Simulation summary

- AlMnF₅ (Cmcm, No. 63): r2SCAN+rVV10 atomic volume 12 A^3/atom; vs measured: volume = 12.03 Å³/atom (diffraction)
- BaLi₂SiSe₄ (Ama2, No. 40): HSEsol atomic volume 25 A^3/atom
- MnNi₄O₅ (I4/m, No. 87): r2SCAN+rVV10 atomic volume 9 A^3/atom
- Fe₂CuNaO₄ (P2₁, No. 4): DFT (r2SCAN) atomic volume 14 A^3/atom
- Co₃CrTa₂Sb₃ (Imm2, No. 44): DFT (PBE) atomic volume 18 A^3/atom
- Tc₂ZrSi (Pnma, No. 62), NM calculation: DFT (r2SCAN) atomic volume 16 A^3/atom
- Li3Ni2Fe3O8 (Immm): r2SCAN+U atomic volume 9 A^3/atom
- CuPt₄Hf (P4/mmm, No. 123): DFT (PBE) atomic volume 16 A^3/atom
- SrMnO3 (C2221): r2SCAN+U atomic volume 12 A^3/atom; vs measured: SrMnO3 (P63/mmc): volume = 11.64 Å³/atom (diffraction)
- TiCuF₄ (P2₁/c, No. 14): r2SCAN+rVV10 atomic volume 12 A^3/atom
- 2H-NbLiSe₂ (P6₃/mmc, No. 194): optB86b-vdW atomic volume 18 A^3/atom
- LaYB8 (Cmmm): DFT (PBE) atomic volume 11 A^3/atom
- Cu₆La₄O₄Se₅ (I4/mmm, No. 139): DFT (r2SCAN) atomic volume 18 A^3/atom
- NaLuSi2O6 (C2/c): DFT (PBE) atomic volume 13 A^3/atom
- SrSiTeO6 (P312): hybrid DFT (HSE06) atomic volume 13 A^3/atom
- Th₂KSbSe₃ (Cc, No. 9): r2SCAN+rVV10 atomic volume 28 A^3/atom
- BaTaO2N (Pmc21): DFT (PBE) atomic volume 14 A^3/atom
- Al₂Ni₃V (P-3m1, No. 164): DFT (r2SCAN) atomic volume 12 A^3/atom
- tetragonal YC₂: DFT (r2SCAN) atomic volume 14 A^3/atom; vs measured: volume = 13.95 Å³/atom (diffraction)
- V2MoO8 (C2): DFT (r2SCAN) atomic volume 16 A^3/atom; vs measured: V2MoO8 (Cmm2): volume = 13.18 Å³/atom (diffraction)
- V₂C (Pnma, No. 62): DFT (r2SCAN) atomic volume 11 A^3/atom; vs measured: V2C (Pbcn): volume = 10.99 Å³/atom (diffraction)
- SnIr₃Li₄C (P6₃, No. 173): DFT (r2SCAN) atomic volume 14 A^3/atom
- Cd₄Zr₂O (P-3m1, No. 164): DFT (r2SCAN) atomic volume 19 A^3/atom
- Co₂MnB₃ (Cmcm, No. 63): DFT (r2SCAN) atomic volume 8 A^3/atom
- gamma-MgH₂ (Pbcn, No. 60): r2SCANh atomic volume 10 A^3/atom; vs measured: MgH2 (P42/mnm): volume = 10.27 Å³/atom (diffraction)
- FeV₃As₂ (P-4m2, No. 115): DFT (PBEsol) atomic volume 13 A^3/atom
- AuCl (Cmcm): r2SCAN+D4 atomic volume 24 A^3/atom
- GaScN₂ (P3m1, No. 156): DFT (r2SCAN) atomic volume 12 A^3/atom
- CdI2-type VBr₂ (P-3m1, No. 164): DFT (r2SCAN) atomic volume 27 A^3/atom
- AlZnMn₂ (Fm-3m, No. 225): DFT (r2SCAN) atomic volume 14 A^3/atom
- RuFeBa₂O₆ (P-6m2, No. 187): r2SCAN+U atomic volume 14 A^3/atom
- RuCoSe₄ (P2₁/c, No. 14): DFT (r2SCAN) atomic volume 17 A^3/atom